GGA-PBE predicts that LiPS3 (C2/m) has a lattice constant a of 11.29 Å, a b-axis lattice constant of 7.169 Å and a lattice parameter c of 6.756 Å. In the lab, LiPS3 (C2/m) shows a = 11.116, b = 7.007, c = 6.525 Å (powder diffraction, on the paper's own axes).
PET-OMAD-S+D3(BJ) (machine-learned potential) predicts that Cd5Se4Te (I-4m2) (remark: without LO-TO splitting) has a highest phonon wavenumber at q = 0 (without LO–TO splitting) of 197 cm-1.
optB88-vdW predicts that the (001) surface plane of Sn2Cd2Ni3 (C2/m) (t_film = 9.8 Å) (remark: doubtful: it includes the strain energy of another functional's geometry) has a surface energy of 1.07 J/m².
GGA-PBE predicts that a neutral In-on-Ga antisite (site 1 of 2) in InGaAlN3 (Cm) (36-atom cell) has a mean outward relaxation of the nearest neighbours around the defect of 0.150 Å and a maximum atomic displacement in the host lattice of 0.160 Å.
revPBE+D3(BJ) gives Sn2SiGeO8 (Pm) (remark: doubtful: it includes the strain energy of another functional's geometry) an energy relative to the composition-weighted average of SnSiO4 and SnGeO4 in their Pmn21 forms of 3.304 meV atom⁻¹.
GGA-PBEsol predicts that the (11-20) surface plane of delta′-niobium(III) nitride (P6_3/mmc) (t_film = 4.4 Å) has a vacuum work function of 4.05 eV. As measured, NbN (phase not stated) has a work function of 3.92 eV.
GGA-PBEsol predicts that the (110) surface of ZrTiN2 (P4/mmm) (8.8 Å film) has a density of states N(E) averaged over approximately E_F ± 0.2 eV of 0.459 states/eV per atom.
GGA-PBEsol gives a neutral F vacancy (4-fold site) in Li2MnF4 (Cmmm) (28-atom cell) a mean outward relaxation of the nearest neighbours around the defect of 0.017 Å and a maximum atomic displacement in the host lattice of 0.147 Å.
LDA gives Sn incorporated on the Al sublattice (SnAl) (9-fold site) in Al16Ir7Ti6 (Fm-3m) (1 in every 16 substituted) a density of states N(E) averaged over approximately E_F ± 0.4 eV of 0.438 states/eV per atom.
RPBE predicts that the (11-20) surface plane of ZnSiN2 (zinc silicon nitride) (P3m1) (t_film = 6.2 Å) has a conduction band minimum below the vacuum level of 3.74 eV.
GGA-PBE gives the (0001) surface of NbGe2 (P6222) (4.5 Å film) a vacuum work function of 4.27 eV.
LDA predicts that Ag4NaKS3 (Cm) (remark: doubtful: it includes the strain energy of another functional's geometry) has a formation energy of -0.47 eV/atom.
GGA-PBE gives a (100) film of SnSi (about 11 Å thick, with Al for the outermost Si) a nearest-neighbor distance averaged over all atoms of 2.851 Å, a vertical height h between the lowest and highest atoms of 9.052 Å and a nearest-neighbor distance between a substituted site and the rest of the film of 2.844 Å.
GGA-PBE gives GeSi2C2Sn (P3m1) a formation energy of 0.41 eV/atom.
LDA predicts that an isolated sheet of SnMo3Te8 (Pm) (layer count 2) has a density of states N(E) averaged over approximately E_F ± 0.2 eV of 0.470 states/eV per atom.
GGA-PBEsol gives a neutral missing Sr atom (VSr) in Ag4SrAsSb (R3m) (supercell size: 28 atoms) a density of states N(E) averaged over approximately E_F ± 0.4 eV of 0.222 states/eV per atom.
PET-MAD-S 1.6 (machine-learned potential) predicts that WTiO5 (Pmn2_1) has an average volume per atom of 13.1 Å3/atom.
optB86b-vdW gives SnPtS2Se2 (C2/m) a density of states N(E) averaged over approximately E_F ± 0.2 eV of 0.062 states/eV per atom.
GGA-PBE gives Zr incorporated on the Ti sublattice (ZrTi) in WTiCN (P3m1) (with 11.1% zirconium) a density of states N(E) averaged over approximately E_F ± 0.4 eV of 0.322 states/eV per atom, a spin polarization around the Fermi energy of -6.81 %, a total spin magnetic moment of the cell of 7.279 μB and a largest local spin magnetic moment μ_spin of 0.583 μB.
LDA predicts that the (11-20) surface of RhCu (P-6m2) (4.0 Å film) (remark: doubtful) has a net magnetic moment μ of 0.00 μ_B/atom.
MACE-MPA-0 (machine-learned potential) predicts that CdMgTe2 (R3m) has a formation energy of -0.69 eV/atom.
HSE06@PBE predicts that a (001)-oriented film of PdSr2O3 (thickness t ≈ 13 Å) has a calculated energy gap of 2.10 eV.
rigid-ion Morse (force field) gives the (100) surface plane of Rh2O3(II)-type aluminum(III) oxide (t_film = 10.6 Å) a surface energy of 2.62 J/m². In the lab, Al2O3 (phase not stated) shows a mean surface energy of 0.905 J/m² (face).
r²SCAN gives the (11-20) surface plane of GaInPAs (R3m) (t_film = 8.1 Å) a conduction band minimum below the vacuum level of 3.89 eV.